First-principles data

Crystal, Symmetry, System, Functional, Remark, Result, measured
TiNbC, P3m1, -1.5% biaxial strain in the (0001) plane, PET-OMAD-S (machine-learned potential), -, volume 13 Å³/atom, -
Au2PbPSb, Amm2, -, r2SCAN meta-GGA, -, density of states within about 0.2 eV of the Fermi level 0.349 states/eV per atom, -
Co3Ag3Sb2, P4mm, -, DFT (PBEsol), -, formation energy 0.2 eV/atom, -
PdPtNi2, Pmm2, -, EAM (force field), without LO-TO splitting, highest zone-center phonon 257 cm-1, -
In2GaAlN4, P3m1, -1.2% uniaxial strain along [0001], PET-MAD-S 1.6+D3(BJ) (machine-learned potential), -, "energy relative to the unstrained cell 1.561 meV/atom; uniaxial stress, positive in tension -3.237 GPa", -
4H-SiC, P63mc, "+1.5% biaxial strain in the (0001) plane, other dimensions held", DFT (PBE), -, electron effective mass 0.35 m_e, "unstrained SiC (4H, P63mc): electron mass = 0.36 m_e (conductivity)"
ScVC2, R-3m, +1.5% biaxial strain in the (0001) plane, r2SCAN+rVV10, -, density of states within about 0.2 eV of the Fermi level 0.199 states/eV per atom; mean Fermi velocity 4.300 10⁵ m/s, -
Sr2HfZrO6, Pmm2, -, DFT (PBE), -, formation energy -3.5 eV/atom, -
HoIr2Sn2, I4/mmm, -, PBEsol+U, -, density of states within about 0.2 eV of the Fermi level 1.032 states/eV per atom; spin polarisation near the Fermi level -65.35 %; largest spin moment on one atom 3.777 μB, -
Sr2PbNbO6, I4/m, -, DFT (PBE), -, density of states within about 0.2 eV of the Fermi level 0.217 states/eV per atom; energy relative to the P4/mmm structure -112.0 meV/atom, -
ordered In0.5Ga0.5N, P3m1, -1.2% uniaxial strain along [1-100], GFN1-xTB (tight binding), -, "energy relative to the unstrained cell 0.699 meV/atom; uniaxial stress, positive in tension -1.260 GPa", -
low cristobalite (silicon dioxide), -, -, rigid-ion Morse (force field), without LO-TO splitting, highest zone-center phonon 1086 cm-1, "highest zone-centre phonon = 1196 cm⁻¹ (powder, infrared spectroscopy)"